Computed values

* Gd$_2$CoGa$_4$Ge$_2$ (space group #139): r2SCAN meta-GGA volume 19 Å³/atom
* Ru2TiGe (space group Fm-3m): r2SCAN meta-GGA volume 14 Å³/atom
* Nd8AlCr7O24 (space group P-1): r2SCAN+U volume 11 Å³/atom
* FeBeB (space group Cmcm): r2SCAN meta-GGA volume 8 Å³/atom
* SnGe$_7$F$_{32}$ (space group #217): optB86b-vdW volume 16 Å³/atom
* Fe$_3$Co$_4$Si (space group #139): r2SCAN meta-GGA volume 11 Å³/atom
* CeTeO$_5$ (space group #15): r2SCAN meta-GGA volume 14 Å³/atom
* Sr$_7$Cu$_{16}$MgO$_{24}$ (space group #8): r2SCAN+U volume 13 Å³/atom
* Sc2ZrN3 (space group Immm): r2SCAN+rVV10 volume 12 Å³/atom
* cinnabar mercury(II) telluride: optB86b-vdW volume 31 Å³/atom; vs experimental value: HgTe (F-43m): volume 33.70 Å³/atom (diffraction)
* HfSnO$_3$ (space group #55): r2SCAN meta-GGA volume 14 Å³/atom
* CoSbS (space group P213): r2SCANh volume 16 Å³/atom; vs experimental value: CoSbS (Pmn21): volume 17.15 Å³/atom (diffraction)
* zinc aluminum telluride (space group #82): r2SCAN meta-GGA volume 31 Å³/atom
* BaMg$_4$Si$_3$ (space group #123): DFT (PBEsol) volume 22 Å³/atom; vs experimental value: volume 22.90 Å³/atom (293 K, diffraction)
* Sr2LuNbO6 (space group P21/c): HSE06 hybrid DFT volume 14 Å³/atom
* BiMoO$_4$ (space group #63): r2SCAN+rVV10 volume 13 Å³/atom
* TaCoB (space group #189): r2SCAN meta-GGA volume 11 Å³/atom
* RhSn$_8$Ge$_7$F$_{48}$ (space group #69): r2SCAN0 volume 18 Å³/atom
* NaLi2Bi (space group Fm-3m): r2SCAN+rVV10 volume 21 Å³/atom
* LaGaSe$_2$ (space group #6): r2SCAN+rVV10 volume 25 Å³/atom
* BiCu$_3$Se$_4$ (space group #121): r2SCAN+rVV10 volume 23 Å³/atom
* Fe$_6$CoAl (space group #166): r2SCAN meta-GGA volume 12 Å³/atom
* MnFe$_2$B$_4$ (space group #71): r2SCAN meta-GGA volume 8 Å³/atom
* mercury(II) orthoborate (space group #167): r2SCAN+rVV10 volume 13 Å³/atom; vs experimental value: volume 13.55 Å³/atom (293 K, diffraction)
* Ba$_2$La$_2$O$_5$ (space group #62): HSE06 hybrid DFT volume 21 Å³/atom
* barium hexatitanate (space group #2): r2SCAN meta-GGA volume 12 Å³/atom; vs experimental value: volume 11.44 Å³/atom (diffraction)
* Ca6Pd5 (space group Immm): r2SCAN-L volume 24 Å³/atom
* Fe4Ni5 (space group I4/mmm): r2SCAN meta-GGA volume 11 Å³/atom
* Ba$_2$FeUO$_6$ (space group #225): r2SCAN+U volume 15 Å³/atom; vs experimental value: volume 14.61 Å³/atom (diffraction)
* CeCu2Ge2 (space group I4/mmm): r2SCAN meta-GGA volume 18 Å³/atom
* RbC$_4$N$_5$ (space group #14): r2SCAN meta-GGA volume 17 Å³/atom; vs experimental value: volume 16.81 Å³/atom (100 K, diffraction)
* Mg$_7$In$_8$ReF$_{40}$ (space group #2): r2SCAN meta-GGA volume 13 Å³/atom